Calculations on AuRbS (Cmcm) with DD-RSH-CAM yield a computed smallest valence-to-conduction band gap at the same k-point of 4.090 eV.
Calculations on Cd<sub>3</sub>Hg<sub>2</sub>S<sub>4</sub>Se (R3m) ((0001)-plane biaxial strain: +1%) with r2SCAN+D3(BJ) yield a computed smallest valence-to-conduction band gap at the same k-point of 0.268 eV.
With PBEsol, we obtain for SnPb<sub>2</sub>MgS<sub>4</sub> (C2/m) (cell parameters taken from MgPb<sub>2</sub>SnSe<sub>4</sub>) a computed smallest valence-to-conduction band gap at the same k-point of 0.905 eV.
Calculations on Li3VTe4 (P-43m) with RS-DDH yield a computed smallest valence-to-conduction band gap at the same k-point of 2.664 eV.
With HSE06, we obtain for RbKCs<sub>2</sub>S<sub>2</sub> (P-4m2) a computed smallest valence-to-conduction band gap at the same k-point of 2.885 eV.
Calculations on Ta<sub>2</sub>O<sub>5</sub> (Pmmn) with MN15 yield a computed smallest valence-to-conduction band gap at the same k-point of 6.197 eV. Measurements on Ta2O5 (Amm2) find a band gap of 4.0 eV (powder, diffuse reflectance).
With MS2, we obtain for Al<sub>2</sub>RuTi (F-43m) (at p = 4 GPa) a computed smallest valence-to-conduction band gap at the same k-point of 0.475 eV.
Calculations on BeTe (P-3m1) with GW (G0W0 from PBE) yield a computed smallest valence-to-conduction band gap at the same k-point of 3.648 eV. When BeTe (F-43m) is measured, the smallest direct gap is 4.1 eV (298 K).